Computed values

In experiments on CaTiF6 (R-3m), the volume is 16.99 Å³/atom (diffraction). Within r²SCAN, CaTiF6 (Fm-3m) is found to have a volume of 18 Å^3/atom.
TiVWFeCo8 (Cm) was studied in PET-OMat-S (machine-learned potential), where its volume equals 11 Å^3/atom.
Within PET-MAD-S 1.6 (machine-learned potential), Pb2CdSTe2 (P-3m1) is found to have a volume of 30 Å^3/atom.
Within LDA, Ti2NiPtGe2 (P-4m2) is found to have a volume of 16 Å^3/atom.
In the lab, MgFe6Ge6 (P6/mmm) shows a volume of 13.76 Å³/atom (diffraction). Within PBEsol, MgFe6Ge6 (P6/mmm) is found to have a volume of 13 Å^3/atom.
Experimentally, CaNb2O6 (Pbcn) has a volume of 12.41 Å³/atom (diffraction). CaNb2O6 (P-31m) was studied in r²SCAN, where its volume equals 13 Å^3/atom.
In4B4P2Sb5As (Fmm2) was studied in PBEsol, where its volume equals 22 Å^3/atom.
Within HSE06, Ti4PdZn (P4/mmm) is found to have a volume of 16 Å^3/atom.